Computed values

When NaCaAu2Sb2 (space group P3m1) is calculated with r2SCAN+rVV10, the formation energy is -0.64 eV atom⁻¹. In the lab, CaZrO3 (Pnma) shows a formation enthalpy of -1767 kJ/mol, or -3.662 eV/atom (298 K, Kubaschewski's thermochemical tables). We ran HSE06 on CaZrO3 (space group R3c) and found that its formation energy is -3.42 eV atom⁻¹. We ran r²SCAN on Mn₂TaB (space group Fm3̄m) and found that its formation energy is 0.28 eV atom⁻¹. We ran r²SCAN on AlBeRh₂ (space group Fm3̄m) and found that its formation energy is -0.92 eV atom⁻¹. When P₄H₆F₆O₂ (space group C2) is calculated with r2SCAN+rVV10, the formation energy is -1.43 eV atom⁻¹. When Hf₂SrRaO₆ (space group Imm2) is calculated with r²SCAN, the formation energy is -3.58 eV atom⁻¹. When CuRe₄Hf₉ (space group P6₃/mmc) is calculated with r²SCAN, the formation energy is -0.33 eV atom⁻¹. When CaPtIn4 (space group Cmcm) is calculated with r²SCAN, the formation energy is -0.59 eV atom⁻¹. When Cu₂RbAs₄ (space group Cmce) is calculated with r2SCAN+rVV10, the formation energy is -0.19 eV atom⁻¹. When Np₂CsSe₆ (space group Immm) is calculated with r²SCAN, the formation energy is -1.46 eV atom⁻¹. We ran r²SCAN on Gd2CF2 (space group P-3m1) and found that its formation energy is -2.59 eV atom⁻¹. When Tc₃CrLaSr₃O₁₂ (space group P1) is calculated with r²SCAN, the formation energy is -2.61 eV atom⁻¹. We ran r2SCAN+rVV10 on Y8P3I8 (space group P-3m1) and found that its formation energy is -1.63 eV atom⁻¹. We ran r2SCAN+rVV10 on CrNiCsCl₆ (space group Cmc2₁) and found that its formation energy is -1.46 eV atom⁻¹. We ran r²SCAN on PtCuO₂ (space group I4₁22) and found that its formation energy is -0.67 eV atom⁻¹. We ran r2SCAN+rVV10 on IO₂ (diiodine tetroxide) (space group P2₁/c) and found that its formation energy is -0.26 eV atom⁻¹. When Ba2CoSbO6 (space group P63mc) is calculated with r2SCAN+U, the formation energy is -2.25 eV atom⁻¹. We ran r²SCAN on Ru₃LaGe₂ (space group P6/mmm) and found that its formation energy is -0.46 eV atom⁻¹. When CsVN2 (space group Cmce) is calculated with r2SCAN+rVV10, the formation energy is -0.99 eV atom⁻¹. When LiAlSe₂ (lithium aluminum diselenide) (space group I4̄2d) is calculated with PBE, the formation energy is -1.10 eV atom⁻¹. We ran r2SCAN+U on Fe₃La₃Na₂O₁₂ (space group P1) and found that its formation energy is -2.36 eV atom⁻¹. We ran r2SCAN+rVV10 on LaBr₂F (space group P6₃/mmc) and found that its formation energy is -3.06 eV atom⁻¹. We ran r²SCAN on Al₂Pt₅Ce (space group I4/mmm) and found that its formation energy is -1.06 eV atom⁻¹. When Tm₃SiN (space group Cmcm) is calculated with r²SCAN, the formation energy is -1.16 eV atom⁻¹.